{"compound": "AlICl6", "space_group": "P21", "method": "r2SCAN+D4", "cell volume per atom [Å³ per atom]": 29.8, "expt.": "volume = 28.75 Å³/atom (diffraction)"}